DFT results

According to PET-OMat-S (machine-learned potential), ScAlN2 (P4/mmm) (remark: without LO-TO splitting) has a highest-frequency Γ mode without LO–TO splitting of 630 cm-1. At the GW (G0W0 from PBE) level, tetragonal HfO2 shows a calculated band gap of 6.27 eV. As measured, HfO2 (phase not stated) has a band gap of 5.8 eV. At the DFT (PBE) level, La3ScBr3 (No. 221) shows a heat of formation of -1.00 eV atom⁻¹. At the DFT (PBEsol) level, MnFePtNi (No. 47) (ε_biax = +1% in the (100) plane) (remark: not the ground state) shows a density of electronic states g(E) within roughly 0.2 eV on either side of the Fermi level of 1.169 states/eV per atom, a spin polarisation of the electronic states near the Fermi level of 24.11 %, a max. atomic spin moment ms of 2.686 μ_B, an E_strained − E_unstrained of 1.897 meV atom⁻¹ and an avg. in-plane stress (+ = tension) of 2.443 GPa. At the SevenNet-l3i5 (machine-learned potential) level, Y4PdGe8 (No. 25) (5 GPa) shows a volume of 19.9 Å³ per atom. According to r2SCAN+D4, CaC2 (R-3m) has a calculated minimum direct band gap of 4.324 eV. At the GW (G0W0 from PBEsol) level, ordered Ga0.5Al0.5P0.75As0.25 (No. 38) shows a calculated minimum direct band gap of 2.153 eV. According to DFT (PBE), TaZr3Si2Ge2 (No. 6) has a density of electronic states g(E) within roughly 0.2 eV on either side of the Fermi level of 0.428 states/eV per atom. According to DFT (PBE), MgZn2O3 (No. 44) ([010] axis strained by +2%, remaining dimensions unchanged) has an average nearest-neighbor distance ⟨dNN⟩ of 2.005 Å, a minimum distance from Mg to its nearest neighbors of 1.990 Å and a longest Mg bond length in the first coordination shell of 2.005 Å. At the PET-OMat-S (machine-learned potential) level, Fe6GaSn (No. 187) shows a heat of formation of -0.02 eV atom⁻¹. At the DFT (PBEsol) level, VNbO4 (No. 65) shows a density of electronic states g(E) within roughly 0.2 eV on either side of the Fermi level of 0.564 states/eV per atom, a spin polarisation of the electronic states near the Fermi level of 82.53 % and a max. atomic spin moment ms of 1.482 μ_B. According to rev-vdW-DF2, beta-K2CO3 (C2/c) has an electron effective mass of 0.60 m_0. According to PET-OMat-S (machine-learned potential), Sm2CuS4 (No. 139) has a softest optical mode frequency at q = 0 (negative if unstable) of -122.7 cm-1. According to DFT (PBEsol), CaCu5 (P6/mmm) (on the lattice of YCu5) has a density of states at the Fermi level of 0.425 states/eV per atom. At the PET-OMat-S (machine-learned potential) level, RuCuAl6 (No. 187) shows a C44 of 32.64 GPa. At the DFT (PBEsol) level, PbSi2C3 (No. 44) shows a volume of 12.8 Å³ per atom. At the DFT (PBE) level, Ag2SeP (No. 166) shows a heat of formation of 0.20 eV atom⁻¹. According to DFT (PBE), cubic RbNiF3 (Pm-3m) (on the lattice of KNiF3) has a net spin moment of 0.00 μ_B/atom. Measurements on RbNiF3 (P63/mmc) find a net moment of 0.151 μB/atom (at 4.2 K, from the saturation magnetisation, on a single crystal). According to DFT (PBEsol), SrC2-II (No. 15) has a Sr-site bond length averaged over the 10 nearest neighbours of 2.930 Å. According to DFT (PBEsol), KCuO (No. 139) (lattice fixed to that of RbCuO) has an electron effective mass of 0.59 m_0. According to DFT (PBEsol), InGa2N3 (No. 186) (+1% uniaxial strain parallel to [11-20]) has a volume of 12.7 Å³ per atom. At the DFT (PBEsol) level, MoWO5 (No. 107) shows a density of electronic states g(E) within roughly 0.2 eV on either side of the Fermi level of 0.404 states/eV per atom. At the SevenNet-l3i5 (machine-learned potential) level, CuNi3In2 (No. 187) (ε_biax = -0.5% in the (0001) plane) shows a volume of 15.9 Å³ per atom. According to r2SCAN meta-GGA, Hf3WO8 (No. 115) has a heat of formation of -3.27 eV atom⁻¹.